Relaxed structures from a DFT study of Pb on La's site in La2O3 (Ia-3)

They can include metastable forms and reference structures, such as a clean host or a free molecule. Learned potentials proposed many of the starting structures, and made any amorphous part.

A periodic cell (La31O48Pb, charge -2, atomic moments summing to 0.4 μB), relaxed in r2SCAN:
80
Lattice="0 0 -11.3787 0 11.3787 0 11.3787 0 0" pbc="T T T"
La 5.691 0.005 -11.369
La 0.011 5.68 -11.365
La 5.7 5.697 -11.367
La 2.857 8.852 -11.326
O 4.095 1.466 -10.204
O 7.262 4.24 -10.213
O 1.603 7.092 -10.213
O 9.659 9.829 -10.016
O 1.177 4.085 -9.904
O 6.857 7.272 -9.908
O 4.592 9.801 -9.892
O 7.103 1.156 -9.778
O 9.997 1.77 -9.789
O 4.243 4.534 -9.779
O 9.916 6.807 -9.798
O 1.593 9.986 -9.596
La 5.684 2.838 -8.857
La 11.372 8.527 -8.824
La 8.861 0.043 -8.523
La 2.526 5.672 -8.532
La 8.216 5.681 -8.539
La 3.157 11.357 -8.538
La 11.367 2.831 -8.225
La 5.717 8.541 -8.196
O 1.475 1.165 -7.285
O 9.924 4.542 -7.257
O 4.245 6.844 -7.272
O 7.155 10.225 -7.249
O 4.545 1.592 -7.139
O 6.856 4.098 -7.137
O 1.168 7.249 -7.13
O 10.233 9.793 -7.106
O 9.81 1.477 -6.789
O 1.602 4.23 -6.836
O 7.291 7.143 -6.842
O 4.124 9.912 -6.827
La 0.015 0.001 -5.69
La 5.708 0.003 -5.681
La 2.848 2.511 -5.696
La 8.551 3.176 -5.665
La 0.013 5.688 -5.673
La 5.699 5.688 -5.681
La 2.843 8.203 -5.688
La 8.552 8.873 -5.68
O 1.584 9.905 -4.564
O 7.284 1.463 -4.524
O 4.106 4.233 -4.526
O 9.794 7.153 -4.522
O 1.166 1.591 -4.277
O 10.235 4.121 -4.224
O 4.539 7.279 -4.227
O 6.859 9.784 -4.216
O 4.251 1.156 -4.119
O 7.153 4.529 -4.091
O 1.472 6.845 -4.097
O 9.916 10.232 -4.134
La 5.692 2.833 -3.166
La 11.371 8.566 -3.131
La 3.186 5.706 -2.828
La 8.883 5.691 -2.828
La 2.555 11.361 -2.842
La 8.249 11.36 -2.803
La 0.052 2.848 -2.519
La 5.7 8.543 -2.497
O 9.84 1.353 -1.722
O 1.487 4.581 -1.569
O 7.164 6.849 -1.586
O 4.274 10.224 -1.576
O 6.816 1.572 -1.465
O 4.553 4.114 -1.457
O 10.243 7.235 -1.465
O 1.363 9.649 -1.54
O 1.78 1.582 -1.383
O 9.802 4.264 -1.146
O 4.13 7.147 -1.144
O 7.246 9.905 -1.139
Pb 11.148 11.137 -0.232
La 8.537 2.544 -0.009
La 2.842 3.146 -0.013
La 8.578 8.239 -0.01
